Simulation summary

When the (11-20) surface of Li4SSe (R-3m) (10.4 Å film) is calculated with LDA, the ionization potential is 5.48 eV.
We ran PW91 on the (11-20) surface of HgMg3STe3 (P3m1) (4.5 Å film) (remark: doubtful: it includes the strain energy of another functional's geometry) and found that its surface energy is 0.26 J/m².
When the (10-10) surface of tungsten molybdenum nitride (WMoN2) (P-3m1) (4.9 Å film) is calculated with GGA-PBEsol (remark: doubtful), the density of states within about 0.2 eV of the Fermi level is 0.446 states/eV per atom.
We ran PET-OMat-S (machine-learned potential) on an ultrathin sheet of SbVSe4 (P2/m) (1 layer) (remark: doubtful: it includes the strain energy of another functional's geometry) and found that its formation energy is -0.40 eV per atom.
When Sn2S3Se (R-3m) is calculated with GGA-PBE, the elastic constant C44 is 21.38 GPa, the Poisson's ratio (Hill average) is 0.230, the longitudinal speed of sound in a polycrystal is 3.867 km/s, the transverse speed of sound in a polycrystal is 2.289 km/s and the elastic Debye temperature is 255.6 K.
When the (11-20) surface of B2NP (R3m) (7.3 Å film) is calculated with GGA-PBE, the ionization potential is 5.05 eV.
When TiZrSrBaO6 (F-43m) is calculated with LDA, the mean electronic relative permittivity is 5.511, the long-wavelength refractive index (mean over directions) is 2.348 and the birefringence (extraordinary less ordinary index) is 0.000.
We ran LAK on RuCo2IrSi8 (Cmmm) (remark: doubtful: it includes the strain energy of another functional's geometry) and found that its energy of mixing from RuCo3Si8 and RuIr3Si8 in the Cmmm structure is -12.01 meV/atom.
When Fe4Ni intermetallic (I4/mmm) is calculated with PET-OMat-S (machine-learned potential), the formation energy is 0.03 eV per atom.
When the (100) surface of zinc germanide (Zn3Ge) (I4/mmm) (8.1 Å film) is calculated with GGA-PBE, the work function is 4.19 eV.
When a Pb substitutional on Hf (PbHf) in AlB2-type HfB2 (12.5% Pb) is calculated with GGA-PBEsol, the lattice constant a is 3.122 Å, the lattice constant c is 3.601 Å, the mean distance from the doped site to its 12 nearest neighbours is 2.635 Å and the change in volume per atom is 3.873 %.
We ran GGA-PBEsol on MoHf2SiC4 (P3m1) and found that its density of states within about 0.4 eV of the Fermi level is 0.525 states/eV per atom.
We ran GGA-PBEsol on WCrB8 (C2/m) and found that its density of states within about 0.4 eV of the Fermi level is 0.123 states/eV per atom.
When the (0001) surface of δ-Al3Ni2 (P-3m1) (19.6 Å film) is calculated with PW91, the surface energy is 1.75 J/m².
When Mg substituting for Bi (site 2 of 2) in a sheet of Bi2InSbS2Te4 (1 in 4) is calculated with GGA-PBE (remark: doubtful: it includes the strain energy of another functional's geometry), the substitution energy is -0.57 eV.
When the (001) surface of Ru2GaBi intermetallic (P21) (10.1 Å film) is calculated with GGA-PBE, the work function is 4.03 eV.
We ran GGA-PBEsol on Cs2Pt3S4 (Fmmm) and found that its bulk modulus is 25 GPa.
When palladium nickel boride (PdNiB) (Pmn21) is calculated with GGA-PBE, the volume is 11.4 Å³ per atom.
We ran r2SCAN+D3(BJ)-ATM on GaAlB10N10As2 (P1) (remark: doubtful: the cells may differ in a second way, such as a distortion that only some of them made, so their differences needn't come from the stated change) and found that its energy of mixing from AlB5N5As and GaB5N5As in the Cm structure is -6.472 meV/atom.
We ran GGA-PBEsol on Y3ErNi4Sb4 (P-43m) and found that its density is 7.787 g/cm³, its mean distance to the nearest neighbour is 2.715 Å, its lattice constant a is 6.270 Å, its mean distance from Er to its 4 nearest neighbours is 2.716 Å and its mean distance from Y to its 4 nearest neighbours is 2.715 Å.
When Ta2Nb2C3N (P3m1) is calculated with GGA-PBEsol (remark: doubtful: the cell and its end members may not have kept one structure), the energy of mixing from TaNbN2 and TaNbC2 in the P-6m2 structure is -15.03 meV/atom.
We ran PBE+D3(BJ) on the (0001) surface of SnAl2 (P6222) (13.0 Å film) (remark: doubtful: it includes the strain energy of another functional's geometry) and found that its surface energy is 0.72 J/m².
In the lab, bulk CdZnSe2 (alloy, F-43m) shows a band gap of 2.1 eV (experimental value quoted from Adachi's 2009 compilation). We ran HSE06@PBE on the (11-20) surface of CdZnSe2 (P3m1) (6.2 Å film) and found that its computed smallest direct gap is 2.772 eV.
We ran r²SCAN on the (010) surface of Ga2AsP (Cm) (17.6 Å film) (remark: doubtful: it includes the strain energy of another functional's geometry) and found that its surface energy is 0.72 J/m².